NaSnP [P63mc] by DFT-PBEsol => calculated minimum vertical band gap 1.212 eV
monoclinic Na3ScCl6 [P21/c], -0.8% biaxial strain in the (001) plane by AM05 => calculated minimum vertical band gap 3.986 eV
trigonal InBN2 [P3m1] by r²SCANh => calculated minimum vertical band gap 1.711 eV
LiInTe2 [I4/mcm] by GW (G₀W₀@PBE) => calculated minimum vertical band gap 1.217 eV; vs measured: LiInTe2 (chalcopyrite, I-42d): band gap 1.46 eV
rhombohedral In2NBr [R3m] by GLLB-SC => calculated minimum vertical band gap 1.262 eV
tetragonal LiBPbO4 [I-4], on the lattice of LiBGeO4 by mBJ => calculated minimum vertical band gap 3.423 eV
orthorhombic SnO2 [Fddd] by PBE+D3 => calculated minimum vertical band gap 1.804 eV; vs measured: SnO2 (rutile, P42/mnm): band gap 3.8 eV (powder, UV-vis-NIR diffuse reflectance)
tetragonal CaCu2O2 [I41/amd], +1.6% uniaxial strain along [110] by GLLB-SC => calculated minimum vertical band gap 3.160 eV